Calculated properties

HSE06+D3(BJ) run on InSe3 (space group P1), selenium-site bismuth (site 6 of 6), 8.33% Bi doping (remark: doubtful: the cells may differ in a second way, such as a distortion that only some of them made, so their differences needn't come from the stated change) finished: computed widest DOS gap near the Fermi level EF = 0.716 eV
PET-OMAD-S (machine-learned potential) run on AgRuTi4 (space group P4/mmm) finished: elastic tensor component C44 = 77.76 GPa, polycrystalline Poisson's ratio ν (Hill average) = 0.292, longitudinal acoustic velocity (polycrystalline average) = 5.530 km/s, vt (polycrystal) = 2.996 km/s, Debye temperature from elastic wave velocities = 397.1 K
r²SCAN run on Bi3In8P5 (space group C2) finished: average volume per atom = 31.7 Å³/atom
LDA run on delafossite silver indium oxide (space group R-3m), indium-site scandium, 1 of 7 replaced finished: computed widest DOS gap near the Fermi level EF = 0.635 eV, computed gap between the highest occupied and lowest unoccupied levels = 0.635 eV; vs measured: undoped AgInO2 (3-layer polytype, R-3m): band gap 2.1 eV (powder, diffuse reflectance)
r²SCAN run on (10-10) Ga3NiRh2Zr3 surface (space group P-62m), t_film = 6.2 Å finished: work function = 3.78 eV
r²SCAN run on CuO4Ru, film, in (010) orientation,, approximately 9 Å in thickness, {100}-oriented in the parent tetragonal frame, nitrogen in place of the outermost oxygen finished: density of states within about 0.2 eV of the Fermi energy = 0.322 states/eV per atom
r²SCAN run on (11-20) La5NS4 surface (space group R-3m), t_film = 4.0 Å finished: work function = 2.29 eV
MACE-MPA-0 (machine-learned potential) run on AlCa2GaIr2 (space group C2/c) finished: average volume per atom = 20.9 Å³/atom
HSE run on GeS2 (germanium disulfide) (space group Fdd2), germanium-site iridium (site 1 of 2), 8.33% Ir doping finished: mean dopant-site bond length (CN = 4) = 2.278 Å, relative change in volume per atom = 1.806 %
r²SCAN run on Cu2Pd7 (space group C2/m) finished: density of states within about 0.4 eV of the Fermi energy = 1.210 states/eV per atom, Hill-averaged shear modulus GH = 50.64 GPa, modulus of elasticity (Hill average) = 138.9 GPa, polycrystalline Poisson's ratio ν (Hill average) = 0.371, longitudinal acoustic velocity (polycrystalline average) = 4.676 km/s, vt (polycrystal) = 2.115 km/s
r²SCAN+D3(BJ) run on HfSe2 (hafnium diselenide) (space group C2/m) finished: hole effective mass mh* harmonically averaged over directions = 0.286 m_e, Hill-averaged shear modulus GH = 20.58 GPa, modulus of elasticity (Hill average) = 51.39 GPa, polycrystalline Poisson's ratio ν (Hill average) = 0.248
GGA-PBEsol run on Sb2OS2 (antimony oxysulfide) (space group Cmc2_1), (1 1 0) surface plane, t_film = 7.4 Å finished: E_surf = 0.26 J m⁻²
r²SCAN run on (11-20) LaPSZn surface (space group R-3m), t_film = 10.8 Å finished: CBM depth below vacuum = 2.71 eV
GGA-PBEsol run on (1 0 0) HfMoZr surface (space group I4mm), t_film = 8.4 Å finished: density of states within about 0.2 eV of the Fermi energy = 1.360 states/eV per atom
r²SCAN+SOC run on A15 Cr3Ge, germanium-site cadmium, 1 of 8 replaced finished: density of states within about 0.4 eV of the Fermi energy = 0.725 states/eV per atom
vdW-DF3-opt1 run on AlCoPtTi (space group I-4m2) finished: density of states within about 0.4 eV of the Fermi energy = 0.664 states/eV per atom
r²SCAN+SOC run on Mn2Ga2Si (space group P-3m1), (0001) surface, 10.0 Å film finished: work function = 4.35 eV
WC run on Ba2SiS4 (barium thiosilicate) (space group P2_1/m), neutral missing sulfur atom (site 1 of 3), 28-atom supercell, referenced to the pure elements (remark: doubtful: it includes the strain energy of another functional's geometry) finished: formation energy E_f = 2.91 eV
PET-OMat-S (machine-learned potential) run on InAl3As2Sb2 (space group Cmm2), neutral In vacancy, 32-atom cell, from the pure elements finished: formation energy E_f = 2.49 eV
WC run on TlGaSe2 (thallium gallium diselenide) (space group I4/mcm), (1 0 0) surface plane, t_film = 4.0 Å finished: VBM depth below vacuum = 5.42 eV
LDA run on Ba3Ag4Sn2 (space group C2/m), (010) surface, 7.2 Å film (remark: doubtful: it includes the strain energy of another functional's geometry) finished: E_surf = 0.91 J m⁻²
r²SCAN run on (1 0 0) CuIn3Sr surface (space group I4mm), t_film = 6.7 Å finished: E_surf = 0.78 J m⁻²
HSEsol run on NpSe3 (space group P2_1/m) finished: net magnetic moment μ = 0.75 Bohr magnetons per atom
TASK run on S2Se2VZr (space group P2/m), 2D sheet, 1 ML finished: computed electronic band gap = 0.00 eV